Calculated properties

crystal; space group; case; theory; remark; result; experiment
TiVO4(100) surface; #119; 5.7 Å film; PET-OMat-S (machine-learned potential); -; γ_surf 0.61 J/m^2; -
Zr2CSn MAX phase; -; boron dopant on a carbon site (BC), 1 in 8; DFT (r2SCAN); doubtful: it includes the strain energy of another functional's geometry; ΔE_sub 0.78 eV; -
Cd3SSe2; P-3m1; -; DFT (r2SCAN); doubtful: the average over energy may be far from the value at the Fermi level itself, and can even change the other way; density of states within about 0.4 eV of the Fermi energy 0.175 states/eV per atom; -
NbWSe4; #164; -; rev-vdW-DF2; -; density of states within about 0.4 eV of the Fermi energy 0.411 states/eV per atom; -
WC-type NbN; #187; -; DFT-PBE; -; mean atomic volume 11.1 Å3/atom; volume 10.44 Å³/atom (diffraction)
CoNi4Al2Si3; Amm2; -; DFT-PBEsol; -; calculated band gap E_g 0.00 eV; -
ordered Si0.5Ge0.5O2(100) surface; #4; 13.0 Å film; DFT-PBE; -; EA 5.15 eV; -
chalcopyrite AgAlSe2(110) surface; #122; 4.2 Å film; DFT (LDA); -; EA 3.64 eV; -
Sc3InGa2N6; P3m1; -; DFT-PBEsol; -; "C33 188.4 GPa; C44 61.16 GPa; ω_max(Γ) of the simulation cell 675.4 cm⁻¹; mixing energy relative to ScInN2 and ScGaN2 in the P3m1 structure 20.23 meV/atom"; -
CaSi2; -; (11-20)-oriented film, about 10 Å thick, with Sr for the outermost Ca; DFT-PBEsol; -; density of states within about 0.2 eV of the Fermi energy 0.247 states/eV per atom; -
ordered SrSe0.75S0.25; #221; -; DFT-PBE; -; low-frequency dielectric constant 12.5; -
ordered Ga0.75Al0.25N; #8; -; DFT (LDA); -; "lattice parameter along the a axis 11.56 Å; length of lattice vector b 3.140 Å; c 5.435 Å; mass per unit volume 5.569 g/cm3; average distance from each atom to its closest neighbor 1.906 Å; conventional unit cell angle β 118.0 deg"; -
YNi2P2; #139; -; PET-OMat-S (machine-learned potential); -; mean atomic volume 14.1 Å3/atom; -
Pb2Si3C5(100) surface; #5; 3.7 Å film; DFT-PBE; -; "average distance from each atom to its closest neighbor 1.872 Å; separation of the film's two opposite outermost atomic planes 3.053 Å; shortest interatomic distance 1.646 Å"; -
Ba2SrPt3Sb3; R32; Cd substituting for Sb, 1 in 12; DFT-PBEsol; -; "lattice parameter along the a axis 7.870 Å; c 14.05 Å; mean dopant-site bond length (CN = 3) 2.705 Å; atomic volume change ΔΩ/Ω_0 -0.365 %"; -
Li3VS4; #215; -; DFT-PBEsol; -; "mass per unit volume 1.597 g/cm3; average distance from each atom to its closest neighbor 2.264 Å; lattice parameter along the a axis 5.925 Å; average distance between Li and its 4 nearest neighbours 2.458 Å"; -